Calculated properties

We ran derived from a Pourbaix diagram (r2SCAN, with tabulated energies of ions and oxides) on Ni$_{4}$Sb$_{3}$Te$_{2}$ in R$\bar{3}$m, rhombohedral and found that its max. ΔG$_{pbx}$ per Ni atom (pH 14, −0.2 to 0.2 V) is 0.30 eV. We ran derived from a Pourbaix diagram (r2SCAN, with tabulated energies of ions and oxides) on Ni5CuSbSe2 in I-4m2 and found that its max. ΔG$_{pbx}$ per Ni atom (pH 14, −0.2 to 0.2 V) is 0.31 eV. We ran derived from a Pourbaix diagram (r2SCAN, with tabulated energies of ions and oxides) on NiAs-type nickel antimonide and found that its max. ΔG$_{pbx}$ per Ni atom (pH 14, −0.2 to 0.2 V) is 0.21 eV.